Simulation summary

| Formula | Space group | Theory | Result | observed |
|---|---|---|---|---|
| Cl10RaSr4 | R-3m | r2SCAN+rVV10 | minimum strontium–chlorine bond distance d_min 2.97 Å; minimum radium–chlorine bond distance d_min 3.15 Å | - |
| hexagonal RbMnCl3 | P63/mmc | r2SCAN+U+rVV10 | max. atomic-sphere spin moment ms 4.44 μB; mean spin splitting ⟨ΔEs⟩ of the filled bands (topmost 1 eV) 0.004 eV; mean spin splitting ⟨ΔEs⟩ of the empty bands (lowest 1 eV) 0.002 eV; stabilization energy of the best altermagnetic state over the best competing magnetic state 7.0 meV per magnetic atom | RbMnCl3 (phase not stated): ordered moment 3.9 μB (for Mn, 4.2 K, from (100)+(003)+(101) magnetic lines, neutron diffraction) |
| AuCu5Zn2 | Pbam | r²SCAN | Cu 3d partial density of states at the Fermi level per eV per Cu atom 0.089; Au 5d partial density of states at the Fermi level per eV per Au atom 0.073; Zn 3d partial density of states at the Fermi level per eV per Zn atom 0.006 | - |
| AgCuO2 | C2/m | r²SCAN | shear modulus 18.0 GPa; elastic modulus 49.5 GPa; lateral contraction ratio ν 0.37; mass per unit volume 7.03 g/cm3; bulk modulus (K) 50.3 GPa; universal elastic anisotropy index 12 | bulk modulus 118.2 GPa (high-pressure X-ray powder diffraction to 36 GPa) |
| ClCsO5SeU | P21/c | r²SCAN | average volume per atom 22.1 Å3/atom | volume 21.40 Å³/atom (296 K, diffraction) |
| LiPd2Sn4Yb | Amm2 | r²SCAN | average Li Bader charge 0.89 e; average Yb Bader charge 1.38 e; average Pd Bader charge -1.00 e; average Sn Bader charge -0.07 e | - |
| Rb3K4NaBr8 | R-3m | r2SCAN+rVV10 shifted to the HSE06 gap | long-wavelength index of refraction 1.62; electronic part of the relative permittivity (εel) 2.61; n(589 nm) 1.64; birefringence in the long-wavelength limit 0.000; birefringence at 589 nm 0.000; Vd 38 | - |
| FePt6Rh | P4/mmm | r²SCAN | electric field gradient Vzz at Fe -1.22 ×10²¹ V/m²; (Vxx − Vyy)/Vzz at the Fe site 0.00; electric field gradient Vzz at Rh 0.67 ×10²¹ V/m²; (Vxx − Vyy)/Vzz at the Rh site 0.00 | - |
| La4PdSn3 | Pmm2 | r²SCAN | electric field gradient Vzz at Pd 8.25 ×10²¹ V/m²; (Vxx − Vyy)/Vzz at the Pd site 0.67; Pd NQCC (absolute value) 132 MHz; Pd NQR frequency ν_NQR (highest line) 36.8 MHz | - |
| IrSn2Sr | P21/m | r²SCAN | g(EF) 0.49 per eV per atom | - |
| C7H7ClN2 | Cc | r2SCAN+rVV10 | mh at 15° to [001] 4.4 m0; valence-band hole effective mass at an angle of 15° to the reciprocal axis a* 4.5 m0; m*h,b 32 m0 | - |
| S10Ti5V | P-1 | r²SCAN | electric field gradient Vzz at V -0.63 ×10²¹ V/m²; (Vxx − Vyy)/Vzz at the V site 0.29; V NQCC (absolute value) 0.787 MHz; V NQR frequency ν_NQR (highest line) 0.167 MHz | - |
| Ga4Ti3Zn2 | C2/m | r²SCAN | ρλ along the worst axis 54.2 ×10⁻¹⁶ Ω m² | - |
| Mg10Pd2Sr | Fmmm | r²SCAN | ħω_p (intraband, unscreened) 4.70 eV; unscreened plasma energy (minimum over polarisation directions) 4.47 eV; lowest bulk plasmon energy 10.02 eV; −Re(ε)/Im(ε) at a wavelength of 633 nm 1.3; solar energy absorption of an opaque layer 21 %; T_lum (film thickness 10 nm) 32 % | - |
| C19H17BrO2 | P21 | r²SCAN | Eg (r2SCAN, no SOC) 3.41 eV | - |
| Bi2PdPt | P-3m1 | r²SCAN | avg. Bader vol. (Pd) 19.6 Å³; avg. Bader vol. (Pt) 22.7 Å³; avg. Bader vol. (Bi) 24.5 Å³ | - |
| Ba2F9Mg2Rb | R3m | r²SCAN | electric field gradient Vzz at Rb 0.92 ×10²¹ V/m²; (Vxx − Vyy)/Vzz at the Rb site 0.00; Rb NQCC (absolute value) 2.98 MHz; Rb NQR frequency ν_NQR (highest line) 1.49 MHz | - |
| Mn12Tm | I-4m2 | r²SCAN | elastic stiffness constant C11 177 GPa; elastic stiffness constant C12 -1.1 GPa; elastic stiffness constant C13 30.6 GPa; elastic stiffness constant C33 136 GPa; elastic stiffness constant C44 67.3 GPa; elastic stiffness constant C66 43.1 GPa | - |
| Ho2Rb3SmTe6 | C2/m | r2SCAN+rVV10 | minimum holmium–tellurium bond distance d_min 3.08 Å; minimum samarium–tellurium bond distance d_min 3.14 Å; minimum rubidium–tellurium bond distance d_min 3.58 Å | - |
| Ag3InSr2Zn4 | P-4m2 | r²SCAN | avg. Bader vol. (Sr) 20.1 Å³; avg. Bader vol. (Ag) 25.7 Å³; avg. Bader vol. (Zn) 19.7 Å³; avg. Bader vol. (In) 25.8 Å³ | - |
| Pt3RhSe8 | R-3m | r2SCAN+rVV10 | abs. cross section per particle volume (small sphere in water, 400–700 nm) 12 μm²/μm³; abs. cross section per particle volume (small sphere in water, 700–1350 nm) 4.1 μm²/μm³ | - |
| H6MgMnRb2 | P-3m1 | r²SCAN | average volume per atom 15.5 Å3/atom | - |
| In6La5Y | Immm | r²SCAN | ħω_p (intraband, unscreened) 2.87 eV; unscreened plasma energy (minimum over polarisation directions) 2.62 eV; lowest bulk plasmon energy 11.68 eV; −Re(ε)/Im(ε) at a wavelength of 633 nm 0.17; solar energy absorption of an opaque layer 39 %; T_lum (film thickness 10 nm) 21 % | - |
| B2Ti2V | P4/mbm | r²SCAN | average volume per atom 11.3 Å3/atom | - |